crystal & symmetry & system & functional & result & experiment \\
\hline
SnCdBeSiP$_{4}$ & I-4, No. 82 & - & r²SCAN & calculated E$_{g}$^dir 1.733 eV & - \\
Ga2Al3N5 & I4/mmm & at 6 GPa & PBE0 & calculated E$_{g}$^dir 5.253 eV & Ga2Al3N5 (alloy, P63mc): band gap 5.0 eV (film, 10 K, band-edge photoluminescence peak) \\
Sn$_{3}$S$_{2}$Se$_{4}$ & P3m1, No. 156 & ε_[0001] = +1%, uniaxial & HSE06+D3(BJ) & calculated E$_{g}$^dir 1.714 eV; strain energy 0.262 meV/atom; uniaxial stress (+ tensile, − compressive) 0.346 GPa & - \\
Hg2Be2SSe3 & P3m1 & - & evGW@r2SCAN & calculated E$_{g}$^dir 0.872 eV & - \\
ordered Sc$_{0.5}$Al$_{0.5}$N & P-4m2, No. 115 & - & r2SCANh & calculated E$_{g}$^dir 4.107 eV & - \\
CsRb3TeHI & Imm2 & - & HSE06 & calculated E$_{g}$^dir 2.848 eV & - \\
ordered Cd$_{0.2}$Zn$_{0.8}$S$_{0.2}$Se$_{0.8}$ & R3m, No. 160 & - & LDA & calculated E$_{g}$^dir 0.608 eV & - \\
GaHgBr$_{4}$ & P-1, No. 2 & - & GW (G0W0 from r2SCAN) & calculated E$_{g}$^dir 4.490 eV & - \\